DFT results

Crystal & Space group & Case & Method & Computed band gap [eV] & lab value \\
\hline
open-framework Si (Si24) & Cmcm & +0.5% (010) biaxial strain & hybrid DFT (HSE06) & 1.0 & unstrained Si (Cmcm): band gap 1.29 eV (powder, optical absorption edge) \\
In5As3SO2 & Pmm2 & +0.8% uniaxial strain along [100] & OFR2 & 0.0 & - \\
intermetallic AuCu$_2$Al & Pmmm & constrained to the AuCu$_2$Zn lattice & hybrid DFT (HSE06) & 0.0 & - \\
YHBrI & P6$_3$mc & at 1 gigapascals & evGW@r2SCAN & 5.4 & - \\
intermetallic V$_3$Cu$_5$ & Amm2 & - & PBEsol+DMFT & 0.0 & - \\
GaB$_2$P$_2$Sb & P3m1 & at 10 gigapascals & hybrid DFT (HSE06) & 0.6 & - \\
intermetallic Ti$_2$VBi & P4/mmm & - & PBEsol+DMFT & 0.0 & - \\
Al$_7$As$_3$Sb$_4$ & R3m & - & r2SCAN0+SOC & 1.8 & - \\
Zr2Si & I4/mcm & - & TM & 0.0 & band gap 0 eV (tetragonal, metallic, no gap) \\
zirconium selenide Zr$_3$Se$_2$ & I4/mmm & - & HISS & 0.0 & - \\
Ga3BP4 & P-4m2 & - & hybrid DFT (HSE06) & 1.4 & - \\
intermetallic AlTiTa & P4/nmm & constrained to the MgTiTa lattice & HSE12s & 0.0 & - \\
iridium carbide IrC$_2$ & Immm & constrained to the IrB$_2$ lattice & DFT (LDA) & 0.0 & - \\
Cs$_2$Mg$_2$PSb & P4mm & - & M06 & 2.2 & - \\
Zr$_5$NbC$_2$N$_4$ & Amm2 & - & HSEsol & 0.0 & - \\
Cs$_3$RbN$_6$I$_2$ & P4 & - & DFT (LDA) & 4.2 & - \\